Simulation summary

Formula, Space group, Case, Functional, Remark, Result, measured
K2CuAuI6, I4/mmm, -, CAM-B3LYP, -, calculated band gap 3.63 eV, -
LaTa2Fe3, P4/mmm, spins alternating (100) planes, r²SCAN, -, magnetic moment per atom 0.00 μB per atom, -
Hf4ZrS6Se4, #156, under 2 GPa pressure, r2SCAN+D3(BJ), -, effective mass of electrons 0.59 m_e, -
CuAuBi2Te6, #8, uniaxial [001] strain of +1.6%, HSE, -, length of lattice vector a 19.78 Å; unit cell dimension b 4.501 Å; lattice parameter c 7.562 Å; mass density 7.125 g cm⁻³; average nearest-neighbour interatomic distance 2.752 Å; minimum first-shell distance around Cu 2.610 Å, -
Cd5HgSTe5, #25, -, evGW0@r2SCAN, -, calculated minimum vertical band gap 1.176 eV; median ħω of optical transitions 4.956 eV, -
B2 ZrRh, -, -, LDA, -, cell volume per atom 16.8 A^3/atom, volume = 17.89 Å³/atom (diffraction)
Sc2V2AsP3O16, #8, "spin-polarized, FM", TASK, -, magnetic moment per atom 0.17 μB per atom, -
Mg2PbHg4Se7, R3m, -, HSE, -, calculated minimum vertical band gap 0.686 eV, -
RhNi7, #225, "-2.4% biaxial strain in (001), no Poisson relaxation", HSE, -, magnetic moment per atom 0.89 μB per atom, -
ordered MoBr3.5Cl0.5, #8, -, PBE0-1/3, -, magnetic moment per atom 0.20 μB per atom, -
SO2Cl2 (sulfuryl dichloride), #43, under 2 GPa pressure, rev-vdW-DF2, doubtful: it relaxed to a cell whose proportions differ from the given one's by over 8%, orientationally averaged effective hole mass (harmonic average) 3.204 m_e, -
Y3Rh2Au, #123, -, HSE, -, cell volume per atom 21.0 A^3/atom, -